Simulation summary

Task: estimate the r2SCAN result for FeV3Zr2 in R-3m.
Answer: mean atomic volume 16 Å³ per atom

Task: estimate the HSE06+D3 result for InZnSbSe in R3m.
Answer: mean atomic volume 28 Å³ per atom

Q: What does r2SCAN give for GaNiTa4 in P4/mcc?
A: The mean atomic volume is 16 Å³ per atom.

Q: What does r2SCAN give for InAu in Pm-3m?
A: The mean atomic volume is 21 Å³ per atom.

Q: What does r2SCAN+rVV10 give for SnHgCuAgTe4 in I-4?
A: The mean atomic volume is 31 Å³ per atom.

Q: What does r2SCAN+U give for ilmenite TiMgO3?
A: The mean atomic volume is 10 Å³ per atom.
Experimentally, it has a volume of 10.26 Å³/atom (diffraction).

Task: estimate the r2SCAN+rVV10 result for GeF2 in P212121.
Answer: mean atomic volume 15 Å³ per atom
In experiments on it, the volume is 16.73 Å³/atom (diffraction).

Q: What does r2SCAN give for PbAu10Ba in Pmmm?
A: The mean atomic volume is 22 Å³ per atom.

Task: estimate the r2SCAN+rVV10 result for ZrBi2 in I4/mmm.
Answer: mean atomic volume 26 Å³ per atom

Q: What does r2SCAN give for Ga2MgSiN4 in Pmn21?
A: The mean atomic volume is 11 Å³ per atom.

Task: estimate the r2SCAN+rVV10 result for Cu5Ge3 in P63/mcm.
Answer: mean atomic volume 14 Å³ per atom

Task: estimate the r2SCAN result for Y4NiMnCr2O12 in P-1.
Answer: mean atomic volume 11 Å³ per atom

Q: What does r2SCAN give for CuTaTi in P4/nmm?
A: The mean atomic volume is 15 Å³ per atom.

Task: estimate the r2SCAN+rVV10 result for PdTeI2 in P21/m.
Answer: mean atomic volume 31 Å³ per atom

Task: estimate the r2SCAN result for CeOs4B4 in P42/n.
Answer: mean atomic volume 13 Å³ per atom

Q: What does r2SCAN give for Y4TeSe3 in P63/mmc?
A: The mean atomic volume is 25 Å³ per atom.

Q: What does r2SCAN give for Gd4AsSe3 in R-3m?
A: The mean atomic volume is 25 Å³ per atom.

Q: What does r2SCAN give for chalcopyrite GaAgTe2?
A: The mean atomic volume is 31 Å³ per atom.
In the lab, it shows a volume of 29.51 Å³/atom (diffraction).

Task: estimate the HSEsol result for Mo2Ba3O9 in C2/c.
Answer: mean atomic volume 14 Å³ per atom

Q: What does r2SCAN give for GaOs in Pm-3m?
A: The mean atomic volume is 14 Å³ per atom.

Task: estimate the r2SCAN result for AlZn3Na2 in R-3m.
Answer: mean atomic volume 19 Å³ per atom

Task: estimate the r2SCAN+rVV10 result for GeOHCl in C2/m.
Answer: mean atomic volume 15 Å³ per atom

Q: What does r2SCAN give for catangasite (TaGa3Ca3Si2O14)?
A: The mean atomic volume is 12 Å³ per atom.
In the lab, it shows a volume of 12.34 Å³/atom (293 K, diffraction).

Q: What does r2SCAN give for Tc3Ru in Pm-3m?
A: The mean atomic volume is 14 Å³ per atom.